Volume, by material and method

### KW3Cl9 (P-31m)
| source | value | notes |
|---|---|---|
| lab | 24.47 Å³/atom | 293 K, diffraction |
| r2SCAN+U | 25.93 Å³/atom | calculated |

### As (Cmce)
| source | value | notes |
|---|---|---|
| lab | 22.13 Å³/atom | diffraction |
| lab | 22.43 Å³/atom | diffraction |
| GGA-PBE | 24.84 Å³/atom | calculated |
| LDA | 21.16 Å³/atom | calculated |
| r²SCAN | 24.66 Å³/atom | calculated |
| optB88-vdW | 24.95 Å³/atom | calculated |
| optB86b-vdW | 22.95 Å³/atom | calculated |

### cristobalite-type BPO4
| source | value | notes |
|---|---|---|
| lab | 10.38 Å³/atom | diffraction |
| LDA | 10.22 Å³/atom | calculated |
| HSE | 10.71 Å³/atom | calculated |
| PBE0 | 10.7 Å³/atom | calculated |
| GGA-PBE | 11.01 Å³/atom | calculated |
| r2SCAN0 | 10.42 Å³/atom | calculated |

### C8H6N2O5W (P-1)
| source | value | notes |
|---|---|---|
| lab | 12.31 Å³/atom | 153 K, diffraction |
| r2SCAN+rVV10 | 11.67 Å³/atom | calculated |

### Ba3Ga3N5 (C2/c)
| source | value | notes |
|---|---|---|
| lab | 17.38 Å³/atom | 293 K, diffraction |
| r²SCAN | 17.42 Å³/atom | calculated |
| PBE0 | 17.33 Å³/atom | calculated |
| HSE | 17.33 Å³/atom | calculated |
| GGA-PBEsol | 17.01 Å³/atom | calculated |
| r2SCAN+rVV10 | 17.19 Å³/atom | calculated |

### Li6Si2O7 (P-421m)
| source | value | notes |
|---|---|---|
| lab | 9.68 Å³/atom | diffraction |
| the RPA on the volume (on PBEsol's orbitals) | 9.62 Å³/atom | calculated |
| r2SCAN+rVV10 | 9.44 Å³/atom | calculated |
| HSE | 9.56 Å³/atom | calculated |
| r²SCAN | 9.53 Å³/atom | calculated |

### C5H4NBr3 (C2/m)
| source | value | notes |
|---|---|---|
| lab | 15.90 Å³/atom | 133 K, diffraction |
| r2SCAN+rVV10 | 15.6 Å³/atom | calculated |

### NASICON-type Na4Hf2Ge3O12
| source | value | notes |
|---|---|---|
| lab | 13.04 Å³/atom | diffraction |
| r²SCAN | 13.68 Å³/atom | calculated |

### La3Ni2B2N3 (I4/mmm)
| source | value | notes |
|---|---|---|
| lab | 14.30 Å³/atom | diffraction |
| lab | 14.38 Å³/atom | diffraction |
| GGA-PBEsol | 13.69 Å³/atom | calculated |
| r²SCAN | 14.06 Å³/atom | calculated |
| LDA | 13.49 Å³/atom | calculated |
| MACE-MPA-0 (machine-learned potential) | 14.27 Å³/atom | calculated |
| PET-OMat-S (machine-learned potential) | 14.18 Å³/atom | calculated |

### Ti5FeSb2 (I4/mcm)
| source | value | notes |
|---|---|---|
| lab | 17.76 Å³/atom | diffraction |
| r²SCAN | 17.38 Å³/atom | calculated |

### K14ZnGe16 (Pmn21)
| source | value | notes |
|---|---|---|
| lab | 31.89 Å³/atom | 150 K, diffraction |
| r²SCAN | 32.31 Å³/atom | calculated |

### orthorhombic TiNiSi (Pnma)
| source | value | notes |
|---|---|---|
| lab | 13.19 Å³/atom | diffraction |
| HSE | 12.86 Å³/atom | calculated |
| CHGNet 0.3.0 (machine-learned potential) | 13.26 Å³/atom | calculated |
| GGA-PBEsol | 12.8 Å³/atom | calculated |
| LDA | 12.4 Å³/atom | calculated |
| r²SCAN | 12.96 Å³/atom | calculated |

### Na2Cr2O7 (P-1)
| source | value | notes |
|---|---|---|
| lab | 14.97 Å³/atom | diffraction |
| lab | 14.51 Å³/atom | diffraction |
| r²SCAN | 13.87 Å³/atom | calculated |

### Cs3CrF7 (P4/mbm)
| source | value | notes |
|---|---|---|
| lab | 19.99 Å³/atom | diffraction |
| PBE+U | 21.3 Å³/atom | calculated |

### Pb8O3(B2O5)(BO3)2 (Aea2)
| source | value | notes |
|---|---|---|
| lab | 15.97 Å³/atom | 296 K, diffraction |
| r²SCAN | 16.35 Å³/atom | calculated |

### alpha-AgSbS2 (C2/c)
| source | value | notes |
|---|---|---|
| lab | 23.17 Å³/atom | diffraction |
| PET-OMat-S (machine-learned potential) | 24.55 Å³/atom | calculated |
| GGA-PBEsol | 22.15 Å³/atom | calculated |
| GGA-PBE | 24.68 Å³/atom | calculated |
| HSE | 24.87 Å³/atom | calculated |
| r²SCAN | 24.27 Å³/atom | calculated |